Q: What does DFT (PBEsol) give for tetragonal Sc₃Cu₂Li [P4/mmm] (lattice parameters set to Sc₃Cu₂Zn values)?
A: The density of states within about 0.2 eV of the Fermi level is 0.798 states/eV per atom, the shear modulus (Hill average) is 35.07 GPa, the Young's modulus (Hill average) is 91.03 GPa, the elastic constant C11 is 118.2 GPa, the elastic constant C12 is 68.52 GPa and the elastic constant C13 is 57.58 GPa.

Q: What does HSE06 hybrid DFT give for RbNaAg2Se2 [C2/m]?
A: The density is 3.698 g/cm³, the mean distance to the nearest neighbour is 2.754 Å, the lattice constant a is 10.52 Å, the lattice constant b is 6.074 Å, the lattice constant c is 6.808 Å and the β of the conventional cell is 95.66 °.

Task: estimate the DFT (PBEsol) result for orthorhombic TiCo₂CuAlGa [Pmm2] (Pmm2 ordered phase, 50% dissimilar pairs).
Answer: density of states within about 0.4 eV of the Fermi level 0.585 states/eV per atom

Q: What does PET-OMAD-S (machine-learned potential) give for chalcopyrite MgSnSb₂?
A: The lowest optical phonon at the zone centre (negative if imaginary) is 50.22 cm⁻¹.

Task: estimate the HSE06+D3 result for C10H10O4Te2 [P-1] (at 0.5 GPa).
Answer: computed band gap 3.32 eV

Task: estimate the r2SCAN meta-GGA result for GaGe [F-43m].
Answer: density 5.083 g/cm³, mean distance to the nearest neighbour 2.472 Å, lattice constant a 5.708 Å and mean distance from the Ga site to its 4 nearest neighbours 2.472 Å

Task: estimate the HSE06 hybrid DFT result for ZnPd2In [Fm-3m].
Answer: density of states within about 0.2 eV of the Fermi level 0.291 states/eV per atom and mean Fermi velocity 12.32 10⁵ m/s

Task: estimate the r2SCAN meta-GGA result for monoclinic PtTlSe [C2/m].
Answer: density of states within about 0.2 eV of the Fermi level 0.130 states/eV per atom

Task: estimate the HSE06+D3 result for trigonal Sc₂H₂FBr₃ [P3m1] ([11-20]–[0001] shear strain: +6.75%).
Answer: computed band gap 4.00 eV

Task: estimate the DFT (PBEsol) result for monoclinic CdSnAsSb [Cc] (uniaxial [001] strain of +2%).
Answer: energy relative to the unstrained cell 2.124 meV/atom and uniaxial stress, positive in tension 1.135 GPa

Q: What does evGW0@r2SCAN give for Mg4Se2I3Br [Cm]?
A: The computed smallest direct gap is 4.345 eV.

Q: What does HSE06+BSE give for C5H10N2O2 [C2/c]?
A: The binding energy of the lowest direct exciton is 1.423 eV, the energy of the lowest bright exciton is 5.484 eV and the refractive index at 589 nm with excitons is 1.648.

Q: What does optPBE-vdW give for monoclinic SrAs [C2/m] (remark: doubtful: it includes the strain energy of another functional's geometry)?
A: The formation energy is -0.97 eV per atom.

Task: estimate the MACE-MPA-0 (machine-learned potential) result for triclinic AgAuGa₂Te₈ [P-1].
Answer: volume 28.1 Å³ per atom

Task: estimate the HSE06+D3(BJ) result for triclinic C₄H₈N₃O₄As [P1].
Answer: computed smallest direct gap 4.689 eV

Experimentally, C6H16ClN (P31c) at ambient pressure has a volume of 8.60 Å³/atom (120 K, diffraction).
Task: estimate the rVV10 result for trigonal C₆H₁₆ClN [P31c] (at a pressure of 1.5 GPa).
Answer: volume 7.7 Å³ per atom

Task: estimate the DFT (PBEsol) result for monoclinic ordered Sr₀.₅Ca₀.₅O₂ [C2/m].
Answer: bulk modulus 81 GPa

Task: estimate the HSE06 hybrid DFT result for orthorhombic TiNbRu₂Co₂ [Imm2] (remark: doubtful: it includes the strain energy of another functional's geometry).
Answer: formation energy 0.10 eV per atom

Q: What does r2SCAN+rVV10 give for VPt2Se5Te [P3m1]?
A: The elastic constant C13 is 30.78 GPa, the elastic constant C33 is 25.20 GPa, the elastic constant C44 is 19.06 GPa, the largest spin moment on one atom is 1.675 μB and the Poisson's ratio (Hill average) is 0.307.

Task: estimate the PBEsol+DMFT result for FeCo2B [Pnma] (+2.4% biaxial strain in the (010) plane).
Answer: largest lasting moment of a d shell in the paramagnet 2.098 μB and largest instantaneous moment of a d shell 2.501 μB

Task: estimate the PBEsol+DMFT result for CV2 [Pbcn].
Answer: largest lasting moment of a d shell in the paramagnet 0.109 μB, largest instantaneous moment of a d shell 1.794 μB and mass enhancement of the quasiparticles 1.222

Task: estimate the r2SCAN meta-GGA result for VRhCoIr [Pmmm].
Answer: density of states within about 0.2 eV of the Fermi level 0.539 states/eV per atom and mean Fermi velocity 4.439 10⁵ m/s

Q: What does DFT (PBEsol) give for orthorhombic PdCu₄Mg₃Zn [Fmm2]?
A: The density of states within about 0.2 eV of the Fermi level is 0.314 states/eV per atom.

Q: What does PET-OMAD-S+D3(BJ) (machine-learned potential) give for orthorhombic Ag₂MgI₄ [Cmmm]?
A: The formation energy is -0.81 eV per atom.

Q: What does PET-MAD-S 1.6 (machine-learned potential) give for rhombohedral CsIF₆ [R-3m]?
A: The formation energy is -2.05 eV per atom.

Task: estimate the DFT (PBEsol) result for orthorhombic PbTi₂SnO₆ [Amm2] (uniaxial [100] strain of -1%).
Answer: energy relative to the unstrained cell 0.395 meV/atom and uniaxial stress, positive in tension -1.146 GPa

Q: What does DFT (PBEsol) give for rhombohedral Fe₇Cr₆ [R-3m] (biaxially strained by +2% in the (0001) plane) (remark: doubtful)?
A: The strain normal to the (0001) plane is -1.137 %.

Q: What does r2SCAN meta-GGA give for hexagonal CaPtSe₃ [P6₃/mmc]?
A: The volume is 25.2 Å³ per atom.

Task: estimate the HSE06 hybrid DFT result for rhombohedral HgInPS [R3m].
Answer: computed smallest direct gap 0.906 eV

Q: What does HSE06+D3(BJ) give for tetragonal Ca₂CoO₃Br [P4/nmm]?
A: The formation energy is -2.36 eV per atom.

Task: estimate the r2SCAN+D3(BJ) result for trigonal HfTaSnS₆ [P3m1].
Answer: volume 21.5 Å³ per atom

Task: estimate the PET-OMat-S (machine-learned potential) result for FePtCo14 [Amm2].
Answer: volume 11.3 Å³ per atom